Calculated properties

Formula	Space group	System	Theory	Remark	Result	measured
zinc-blende GaN	-	+2.4% [001] uniaxial strain	r²SCAN+rVV10	without LO-TO splitting	highest zone-center phonon 553 cm-1	unstrained GaN (F-43m): highest zone-centre phonon 552 cm⁻¹
δ-NbNi3	-	-3% (001) biaxial strain, out-of-plane dimension fixed	DFT (PBE)	-	density of states within about 0.2 eV of the Fermi level 0.616 states/eV per atom; energy relative to the unstrained cell 37.56 meV/atom; mean in-plane stress, positive in tension -16.89 GPa	-
monoclinic InAu7O4	C2/m, No. 12	-	DFT (PBE)	-	density 11.19 g/cm³; mean distance to the nearest neighbour 2.094 Å; lattice constant a 7.094 Å; lattice constant b 6.606 Å; lattice constant c 9.977 Å; β of the conventional cell 98.50 °	-
monoclinic ordered Hf0.5Zr0.5Cl4	P2, No. 3	biaxially strained by -1% in the (100) plane	DFT (LDA)	doubtful	electron effective mass 5.19 m_e	-
rhombohedral Li2Ta4O11	R-3c, No. 167	-	DFT (PBEsol)	-	electron effective mass 1.34 m_e	-
tetragonal Li3PS4	I-42m, No. 121	-1% [110] uniaxial strain	PET-OMat-S (machine-learned potential)	-	energy relative to the unstrained cell 0.173 meV/atom; uniaxial stress, positive in tension -0.319 GPa	-
w-BN	-	+3% uniaxial deformation along [0001], cell otherwise fixed	SevenNet-l3i5 (machine-learned potential)	-	energy relative to the unstrained cell 12.78 meV/atom; uniaxial stress, positive in tension 22.21 GPa	-
tetragonal SrMgVO4	I4mm, No. 107	-	DFT (PBE)	-	density 4.413 g/cm³; mean distance to the nearest neighbour 1.970 Å; lattice constant a 3.752 Å; lattice constant c 12.13 Å; mean distance from the Mg site to its first shell of neighbours 2.009 Å	-